DFT results

Formula; Space group; lab value; Theory; Result
Mg8Sc3; R-3m, rhombohedral; -; r²SCAN+rVV10; bulk modulus 46 GPa
Sc2SnTe4; C2/m; -; Boltzmann equation in r²SCAN+rVV10; "share of the lattice thermal conductivity that is tunnelling between modes at 300 K by the Boltzmann equation in r2SCAN 8.06 %; mean width of the phonons, as a share of their frequency, at 300 K by the Boltzmann equation in r2SCAN 2.86 %"
ε-silver vanadium oxide; C2/m, monoclinic; Ag2V4O11 (C2/m): band gap = 2.0 eV (nanostructure, diffuse reflectance); r²SCAN+rVV10; calculated band gap 0.74 eV
CdGa4SSb4; R3m, rhombohedral; -; hybrid DFT (HSE06); calculated band gap 0.70 eV
InSc8Se4; I4/m, tetragonal; -; DFT (r2SCAN); net magnetic moment 0.00 μB per atom
HfMgNa2O12P2S; Cc, monoclinic; -; PBE0, of the electrons alone, at long wavelengths; "birefringence 0.012; refractive index 1.569"
perovskite O3TiY; -; -; r²SCAN+U; formation energy -3.60 eV per atom
LuTiSbO6; P312; -; Boltzmann equation in r²SCAN; "share of the lattice thermal conductivity that is tunnelling between modes at 300 K by the Boltzmann equation in r2SCAN 2.48 %; ratio of the lattice thermal conductivity in r2SCAN at 300 K in the best direction to that in the worst 1.13; lattice thermal conductivity in r2SCAN at 300 K in the worst direction 8.04 W/(m K); mean width of the phonons, as a share of their frequency, in r2SCAN at 300 K 1.6 %; mean lattice thermal conductivity at 300 K by the Boltzmann equation in r2SCAN 8.75 W/(m K)"
Ba3BiN; P63/mmc; -; derived from AMSET without the carriers' screening of phonons (r²SCAN's bands fitted to HSE06's, with spin-orbit coupling), and from the phonons' Boltzmann equation (r²SCAN); peak figure of merit with holes at 600 K for the lattice scaled from 300 K 0.338
monoclinic FeAsO4; P21/c; -; HSE06, on the structure from r²SCAN+U; electronic permittivity 3.72
magnesium thioaluminate; Cccm, orthorhombic; -; time-dependent r²SCAN; main peak of electron energy loss by TDDFT 19.0 eV
Cu3MgSc2; P-3m1, trigonal; -; DFT (r2SCAN); volume 16.4 Å³ per atom